DFT results

PBEsol gives WTaC2 (P4/mmm) (-1.2% (001) biaxial strain) (remark: without LO-TO splitting) a highest Γ-point phonon frequency of 633 cm-1.
PBE+rVV10L predicts that Ge2SbGaTe5 (P3m1) (+2% biaxial strain parallel to (0001), zero out-of-plane strain) has a calculated bandgap energy of 0.00 eV.
r2SCAN gives a sheet of HfSn2S5Se an a of 3.682 Å, a lattice constant b of 19.27 Å, a mean nearest-neighbor separation of 2.567 Å, a geometric thickness (center to center of the outermost atoms) of 3.112 Å, a shortest Se–X distance (X in the first shell) of 2.659 Å and a d_max from Se to its first coordination shell of 2.754 Å.
PBEsol gives a sheet of TiPBr (+3% uniaxial strain in its plane, at right angles to a shortest lattice vector) (remark: doubtful) a density of states within about 0.2 eV of the Fermi energy of 0.180 states/eV per atom.
SevenNet-l3i5 (machine-learned potential) gives Ni3Sb2PCl (C2) (-2% uniaxial strain along [001]) a strain energy per atom of 1.510 meV per atom and an axial stress under uniaxial loading (tensile positive) of -1.422 GPa.
PBE gives a 2D sheet of SnO (stannous oxide) (+4% uniaxial strain along the shortest lattice vector) an ionization potential of 5.22 eV.
PBEsol predicts that ZnSnO3 (zinc tin trioxide) (R32) (at 5 GPa) has a calculated bandgap energy of 1.25 eV. In experiments on ZnSnO3 (R-3) at ambient pressure, the band gap is 3.7 eV (powder, optical absorption).
EAM (force field) predicts that fcc ruthenium metal has an isotropic shear modulus μ (Hill approximation) of 208.8 GPa, an E_Hill of 516.2 GPa, an energy relative to hcp of 152.2 meV per atom, a Poisson's ratio (Hill) of 0.236, a polycrystalline longitudinal elastic wave velocity vl of 7.178 km s⁻¹ and a polycrystalline shear wave velocity of 4.220 km s⁻¹. Measurements on Ru (P63/mmc) find a Young's modulus of 410 GPa (polycrystal, as cast) and a longitudinal speed of sound of 6728 m/s (polycrystal, 293 K). Measurements on Ru (hcp, P63/mmc) find a Poisson's ratio of 0.25 and a transverse speed of sound of 3740 m/s. Measurements on Ru (hexagonal, P63/mmc) find a shear modulus of 170 GPa (293 K).
HSE06@PBE predicts that Sn2S3O12 (R-3) has a calculated bandgap energy of 4.19 eV.
LDA gives CdI2-type tin(IV) selenide a volume per atom of 25.2 A^3/atom. When SnSe2 (P-3m1) is measured, the volume is 25.64 Å³/atom (diffraction).
LDA gives ScB5N6 (Amm2) a calculated direct gap Eg,dir of 1.047 eV.
PET-OMat-S (machine-learned potential) predicts that Co3Pt2Mn2 (I4/mmm) has an isotropic shear modulus μ (Hill approximation) of 113.2 GPa, an E_Hill of 283.2 GPa, an elastic stiffness c11 of 400.4 GPa, an elastic stiffness c12 of 69.75 GPa, an elastic stiffness c13 of 128.4 GPa and an elastic stiffness c33 of 263.3 GPa.
PBE+D3 gives rhombohedral Bi2Se3 (R-3m) (at 6 GPa) a lowest optical phonon frequency at Γ (imaginary shown as negative) of 55.21 cm-1.
PBEsol gives AlB2-type WB2 (P6/mmm) a heat of formation of -0.13 eV/atom.
r2SCAN gives Zr2SrBaO6 (P4/mmm) (remark: doubtful: it includes the strain energy of another functional's geometry) a heat of formation of -3.61 eV/atom.
rSCAN gives Cs2LiLaCl6 (cesium lithium lanthanum chloride) (P4/mmm) (P4/mmm ordering, 67% unlike pairs) (remark: doubtful: it includes the strain energy of another functional's geometry) an energy relative to the ordered Fm-3m structure of 53.88 meV per atom.
MACE-MPA-0 (machine-learned potential) gives Mo2WNbGe8 (Pmmm) (ε_[100] = +2%, uniaxial) a strain energy per atom of 4.251 meV per atom and an axial stress under uniaxial loading (tensile positive) of 4.227 GPa.
MACE-MPA-0+D3(BJ) (machine-learned potential) gives Bi2O2ICl (Pmn2_1) a lowest optical phonon frequency at Γ (imaginary shown as negative) of 22.15 cm-1.
PBEsol predicts that AlLaSe3 (P6_3/mmc) has a volume per atom of 27.2 A^3/atom.
SCAN predicts that Ta2O5 (tantalum(V) oxide) (Cmmm) (remark: doubtful: it includes the strain energy of another functional's geometry) has a relative total energy (C2/c phase taken as zero) of 19.49 meV per atom.
LDA gives ScGe2SbTe5 (P3m1) a calculated direct gap Eg,dir of 0.309 eV.
GW (G₀W₀@PBE) gives cinnabar (mercuric sulfide) (-1% (0001) biaxial strain) a calculated direct gap Eg,dir of 1.871 eV. In the lab, unstrained HgS (P3121) shows a band gap of 2.1 eV (red form).
r2SCAN gives VNbTa2O10 (Pm) (-2.4% biaxial strain parallel to (001), zero out-of-plane strain) (remark: doubtful) an electron band mass of 1.55 mₑ.
PBEsol gives BaHCl (barium hydride chloride) (P6_3/mmc) a volume per atom of 22.2 A^3/atom. Experimentally, BaHCl (P4/nmm) has a volume of 23.32 Å³/atom (diffraction).